Computed values

At the HSE06@PBE level, the (110) surface of zincblende boron phosphide in F4̄3m (11.3 Å slab) shows a calculated band gap Eg of 1.07 eV. Measurements on bulk BP (F-43m) find a band gap of 2.1 eV. According to HSE06 hybrid DFT, In2PAs in R3m has a calculated band gap Eg of 0.60 eV. At the HSE06 hybrid DFT level, a (001)-oriented film of Al₂Si₂O₇ (~9 Å thick, indexed on the ordered crystal's axes, outermost Al replaced by In) shows a calculated band gap Eg of 3.53 eV. At the DFT (PBE) level, a (112̄0)-oriented film of CdSnSb₂ (~7 Å thick, indexed on the ordered crystal's axes, outermost Sb replaced by As) shows a calculated band gap Eg of 0.00 eV. According to DFT (PBE), Ru₃Ir in Pm3̄m has a calculated band gap Eg of 0.00 eV. At the DFT-LDA level, Mg₆AgIn in P4/mmm shows a calculated band gap Eg of 0.00 eV. According to HSEsol, a (100)-oriented film of zinc(II) oxide (~11 Å thick, outermost Zn replaced by Cd) has a calculated band gap Eg of 2.12 eV. According to DFT-LDA, the (112̄0) surface of ordered Sc₀.₅Ga₀.₅N in P3m1 (6.7 Å slab) has a calculated band gap Eg of 2.02 eV. According to DFT (PBEsol), the (110) surface of Cs₂NiO₂ in I4/mmm (6.2 Å slab) has a calculated band gap Eg of 1.14 eV. According to r2SCANh, B1 scandium mononitride has a calculated band gap Eg of 0.93 eV. When it is measured, the band gap is 0.9 eV. At the HSE06@PBE level, MgZn2S3 in Cc shows a calculated band gap Eg of 3.88 eV. At the DFT (PBEsol) level, Ta₅WNb₂C₆ in Pm shows a calculated band gap Eg of 0.00 eV. At the DFT (PBE) level, TiVCo2Si2 in P21/m shows a calculated band gap Eg of 0.00 eV. According to revPBE, Mg₃Sc in Pm3̄m has a calculated band gap Eg of 0.00 eV. According to revPBE+D3(BJ), Li2HCl in R-3m has a calculated band gap Eg of 4.20 eV. According to PBE0@PBE, TaNO in C2/m has a calculated band gap Eg of 4.23 eV. Experiment gives TaNO (C2/m) a band gap of 2.03 eV (powder, optical). According to DFT (PBE), ordered Al₀.₂₅Ga₀.₇₅N in Cm has a calculated band gap Eg of 2.23 eV. In the lab, Al0.25Ga0.75N (alloy, P63mc) shows a band gap of 3.95 eV (film, 106 nm, 300 K, spectroscopic ellipsometry). At the HSE06 hybrid DFT level, the (100) surface of In2NAs in Pmn21 (7.8 Å film) shows a calculated band gap Eg of 1.46 eV. According to HSE06@PBE, CuPt-type In₀.₅Ga₀.₅P has a calculated band gap Eg of 1.21 eV. Experimentally, it has a band gap of 1.8 eV (CuPt-ordered, 298 K, approximate, spontaneously ordered sample). According to HSE06@PBE, MgIn₂SnN₄ in Pm has a calculated band gap Eg of 1.01 eV. According to DFT (PBE), the (010) surface of Na2MnCl4 in Pbam (18.1 Å film) has a calculated band gap Eg of 2.12 eV. At the WC level, a (10-10) film of MgO (about 12 Å thick, with Zn for the outermost Mg) shows a calculated band gap Eg of 2.36 eV. According to WC, kesterite copper zinc tin sulfide (remark: doubtful: the gap is so narrow that the bands may be crossed or inverted) has a calculated band gap Eg of 0.11 eV. According to HSE06 hybrid DFT, ScGe₂SbSe₅ in P3m1 has a calculated band gap Eg of 1.00 eV.